First-principles data

| Formula | Space group | Case | Functional | Remark | Result | observed |
|---|---|---|---|---|---|---|
| Y2Al3N5 | R-3m | - | DFT-PBEsol | - | formation energy per atom -1.34 eV per atom | - |
| IrRuO<sub>4</sub> | P-42<sub>1</sub>m, no. 113 | (110) biaxial strain, ε = -1.5% | MACE-MPA-0 (machine-learned potential) | - | mean atomic volume 10.8 A^3/atom | - |
| Ti3Co3Ge2Si | P-6 | - | DFT-PBEsol | - | Fermi-level density of states 0.824 states/eV per atom | - |
| V<sub>3</sub>NbO<sub>8</sub> | Cm, no. 8 | non-spin-polarized | DFT-r2SCAN | - | mean atomic volume 11.6 A^3/atom | - |
| CoNi2Cu2 | R-3m | - | PET-OMat-S (machine-learned potential) | - | formation energy per atom 0.01 eV per atom | - |
| KCo2Se2 | I4/mmm | at 1.5 GPa | DFT-PBE | - | calculated energy band gap 0.00 eV | - |
| Li4Cu2GeSb | P-4m2 | +1.2% biaxial strain in the (100) plane | DFT-PBEsol | - | calculated energy band gap 0.00 eV | - |
| Ga<sub>4</sub>PAsSb<sub>2</sub> | P1, no. 1 | uniaxial strain ∥ [100]: +0.75% | PET-OMat-S (machine-learned potential) | - | mean atomic volume 26.1 A^3/atom | - |
| rhombohedral Bi2FeAlO6 | R-3 | under biaxial strain of -2% in the (0001) plane | DFT-PBE | doubtful | reciprocal of the direction-averaged inverse hole effective mass 3.326 m_e | - |
| Sc<sub>2</sub>Cu<sub>2</sub>S<sub>3</sub>Se | C2, no. 5 | uniaxial strain ∥ [100]: -2% | DFT-PBEsol | - | lattice parameter a 12.24 Å; lattice parameter b 5.565 Å; lattice parameter c 5.381 Å; density 3.894 g/cm³; average nearest-neighbor distance 2.333 Å; shortest Cu–neighbor distance in the first coordination shell 2.271 Å | - |
| LaCa<sub>2</sub>CP | P4mm, no. 99 | under 2 GPa | DFT-PBEsol | - | N(E) within ~0.2 eV of E<sub>F</sub> 0.141 states/eV per atom | - |
| Ti3MoRuCo | P4mm | -1% biaxial strain in the (001) plane | RPBE | - | N(E) within ~0.2 eV of E<sub>F</sub> 0.742 states/eV per atom; spin polarization P close to the Fermi level -4.80 %; largest local spin magnetic moment μ<sub>spin</sub> 0.569 μ_B | - |
| ordered Ti<sub>0.5</sub>Zr<sub>0.5</sub>O<sub>2</sub> | Cmmm, no. 65 | - | PW91 | - | formation energy per atom -3.30 eV per atom | ZrTiO4 (orthorhombic alpha-PbO2 type, disordered, Pbcn): formation enthalpy = -2015 kJ/mol, or -3.481 eV/atom (powder, 298 K, oxide-melt solution calorimetry with tabulated oxide enthalpies) |
| ordered Ge<sub>0.2</sub>Si<sub>0.8</sub>C | I-4m2, no. 119 | (001) biaxial strain, ε = +0.8% | DFT (LDA) | doubtful | reciprocal of the direction-averaged inverse hole effective mass 0.485 m_e | - |
| HgFe<sub>4</sub>Mn<sub>2</sub>Ge | R-3m, no. 166 | - | DFT-PBE | not the ground state; doubtful | density 9.732 g/cm³; average nearest-neighbor distance 2.433 Å; lattice parameter c 20.77 Å | - |
| CdSnS2 | P4mm | - | rev-vdW-DF2 | - | lattice parameter a 5.031 Å; lattice parameter c 3.865 Å; density 5.011 g/cm³; average nearest-neighbor distance 2.645 Å | - |